Formula & Symmetry & Functional & Result & lab value \\
\hline
almandine (Al2Fe3Si3O12) & - & optB86b-vdW & spin moment of Fe 3.45 μB & - \\
L10 FePt & P4/mmm & optB86b-vdW & spin moment of Fe 2.95 μB; spin moment of Pt 0.00 μB & ordered moment = 2.8 μB (for Fe, by neutron diffraction, on a bulk sample) \\